PBEsol run on tetragonal ZrWTi2Si4 [I-4m2] finished: bulk modulus = 139 GPa
PBEsol run on tetragonal ordered MgS0.5Te0.5 [P-4m2] (remark: without LO-TO splitting) finished: highest zone-center phonon = 303 cm-1
PBE run on cubic ReO3 [Pm-3m], +1.2% biaxial strain in the (001) plane finished: volume = 13.8 Å³/atom [expt.: unstrained ReO3 (Pm-3m): volume = 13.02 Å³/atom (diffraction)]
TASK run on B3 beryllium telluride, +1% [111] uniaxial strain finished: hole mass (harmonic mean over directions) = 0.287 m_e
PW91 run on trigonal HfZrCN [P3m1] finished: density of states within about 0.2 eV of the Fermi level = 0.317 states/eV per atom, mean Fermi velocity = 5.089 10⁵ m/s
PBE run on rhombohedral magnesium germanium nitride [R3m], under biaxial strain of +2.4% in the (0001) plane finished: volume = 12.9 Å³/atom
rev-vdW-DF2 run on hexagonal lanthanum scandate [P-6m2] finished: electron effective mass = 0.55 m_e
PBEsol run on RuW2MoC4 [Pmm2] finished: bulk modulus = 389 GPa
LDA run on tetragonal RuCoSi2 [P4/mmm] finished: elastic Debye temperature = 502.3 K
PBEsol run on orthorhombic Al2Cu [Immm] finished: volume = 14.2 Å³/atom [expt.: Al2Cu (I4/mcm): volume = 14.96 Å³/atom (diffraction)]
PET-OMat-S (machine-learned potential) run on KTaO3 [Pm-3m], +2.4% biaxial strain in the (001) plane finished: volume = 13.6 Å³/atom [expt.: unstrained KTaO3 (Pm-3m): volume = 12.69 Å³/atom (298 K, diffraction)]
EAM (force field) run on fcc gold, under biaxial strain of -1% in the (001) plane finished: energy relative to the unstrained cell = 0.774 meV/atom, mean in-plane stress, positive in tension = -0.757 GPa
PBEsol run on hexagonal AlRu [P63/mmc] finished: volume = 13.7 Å³/atom [expt.: AlRu (Pm-3m): volume = 13.39 Å³/atom (diffraction)]
bond-order (force field) run on zincblende cadmium telluride, +1.5% (001) biaxial strain, out-of-plane dimension fixed finished: energy relative to the unstrained cell = 3.784 meV/atom, mean in-plane stress, positive in tension = 1.151 GPa
PET-OMAD-S (machine-learned potential) run on orthorhombic strontium chloride [Pnnm] finished: shear modulus (Hill average) = 9.42 GPa, Young's modulus (Hill average) = 25.53 GPa, Poisson's ratio (Hill average) = 0.355, longitudinal speed of sound in a polycrystal = 3.939 km/s, transverse speed of sound in a polycrystal = 1.868 km/s, elastic Debye temperature = 196.1 K [expt.: SrCl2 (Fm-3m): transverse speed of sound = 2.25 km/s (195 K, orientational average); SrCl2 (fluorite, Fm-3m): shear modulus = 16.1 GPa, Poisson's ratio = 0.327 (single crystal, 298 K, isotropic Hill average from single-crystal elastic constants, Brillouin scattering), longitudinal speed of sound = 4.152 km/s (300 K, isotropic Hill average from single-crystal constants, pulse ultrasonic elastic constants), Debye temperature = 235.7 K (single crystal, 300 K, from elastic constants, isotropic Hill average from single-crystal elastic constants, ultrasonic pulse)]
PET-OMat-S (machine-learned potential) run on tetragonal GaAl2N3 [I4/mmm] finished: mean lattice thermal conductivity at 300 K = 20.57 W/(m K), lattice thermal conductivity across the c axis at 300 K = 22.70 W/(m K), lattice thermal conductivity along the c axis at 300 K = 16.30 W/(m K), mean lattice thermal conductivity at 300 K with a single isotope of each element = 20.68 W/(m K)
PBEsol run on tetragonal Ti2TaAl5 [P4/mmm] finished: lattice constant a = 3.908 Å, lattice constant c = 8.254 Å, density = 5.423 g/cm³, mean distance to the nearest neighbour = 2.763 Å
GW (G₀W₀@PBE) run on w-boron nitride finished: calculated band gap = 6.75 eV [expt.: BN (hexagonal, P63/mmc): band gap = 5.95 eV]
rev-vdW-DF2 run on delta-Pd2Al3 finished: volume = 16.2 Å³/atom
Tersoff (force field) run on GeSi3 [P-4m2], +3.6% biaxial strain in the (110) plane, other dimensions held finished: energy relative to the unstrained cell = 32.19 meV/atom, mean in-plane stress, positive in tension = 6.434 GPa
PBEsol run on rutile MgF2 [P42/mnm], at 3 GPa finished: change in volume = -2.751 %
LDA run on trigonal Cs2RbI3 [P-3m1] finished: formation energy = -1.88 eV/atom
PET-MAD-S 1.6 (machine-learned potential) run on cubic ordered Ta0.75Nb0.25C [Pm-3m] finished: longitudinal speed of sound in a polycrystal = 5.837 km/s, transverse speed of sound in a polycrystal = 3.274 km/s, elastic Debye temperature = 485.6 K
PBEsol run on trigonal Sc3Pt2Au [P-3m1] finished: formation energy = -1.07 eV/atom
LDA (VWN) run on tetragonal Ti2ZrC3 [I4/mmm], lattice parameters set to Ti2VC3 values finished: density of states within about 0.2 eV of the Fermi level = 0.128 states/eV per atom
PBEsol run on hexagonal CaScGeH [P-6m2] finished: formation energy = -0.58 eV/atom
PBEsol run on zincblende zinc oxide, -2% [001] uniaxial strain finished: calculated smallest direct gap = 0.571 eV [expt.: unstrained ZnO (zinc blende, F-43m): band gap = 3.27 eV]
PBE+D3(BJ) run on zincblende zinc sulfide finished: calculated band gap = 2.18 eV [expt.: band gap = 3.7 eV (zincblende, 300 K)]
PBE+rVV10L run on hexagonal LaGa2 [P6/mmm] finished: volume = 23.8 Å³/atom [expt.: volume = 23.71 Å³/atom (diffraction)]
SCAN run on tetragonal Sr5Pb3 [I4/mmm] (remark: doubtful: it includes the strain energy of another functional's geometry) finished: energy of mixing from Sr and Pb in the Fm-3m structure = -490.6 meV/atom
PBEsol run on Sc3SnC [Pm-3m] finished: bulk modulus = 109 GPa
HSE06@PBE run on 2H-LiNbS2 [P63/mmc] finished: calculated band gap = 1.07 eV